First-principles data

formula  symmetry  case  measured  theory  volume [A^3/atom]
Si5C7  Cm  +1% biaxial strain in the (010) plane  -  SevenNet-l3i5 (machine-learned potential)  11.1
HfTi3Si4  Pm  -  -  DFT (PBEsol)  15.2
Ti2SiGe  Pmmm  -  -  DFT (PBEsol)  14.9
W2MoO9  Cmmm  -  -  SevenNet-0 (machine-learned potential)  14.4
CoFe  Imma  ε_biax = -0.8% in the (001) plane  unstrained CoFe (Pm-3m): volume 11.66 Å³/atom (diffraction)  DFT (PBEsol)  10.8
PtNi2  Immm  -  -  DFT (PBEsol)  12.1
ZrSiO4  I4_1/amd  ε_biax = +1% in the (100) plane  unstrained ZrSiO4 (I41/amd): volume 10.86 Å³/atom (diffraction)  DFT (PBEsol)  11.1
cubic perovskite CaSnO3  -  under 2.5 GPa pressure  CaSnO3 (Pm-3m) at ambient pressure: volume 10.97 Å³/atom (diffraction)  BLYP  13.6
MgCdSn2O6  R3  under uniaxial strain of +3% in the [0001] direction  -  DFT (PBEsol)  12.3
hcp Cd  -  under uniaxial strain of +1.5% in the [11-20] direction  unstrained Cd (P63/mmc): volume 21.59 Å³/atom (diffraction)  DFT (PBE)  22.0
PdCr2RuP4  P-3m1  ε_biax = +1.2% in the (0001) plane  -  DFT (PBE)  13.9
Cu3Zn2Al5  Cm  -  -  PET-OMAD-S (machine-learned potential)  14.5
Ag5InSbO6  P312  -  -  DFT-LDA  13.7
VGeAl  Fdd2  -  -  DFT (PBEsol)  14.2
greenockite (CdS)  -  ε_biax = +1.6% in the (0001) plane  unstrained CdS (P63mc): volume 25.12 Å³/atom (diffraction)  DFT-LDA  24.1
AlB2As3  P-6m2  at 4 GPa  -  DFT-LDA  16.0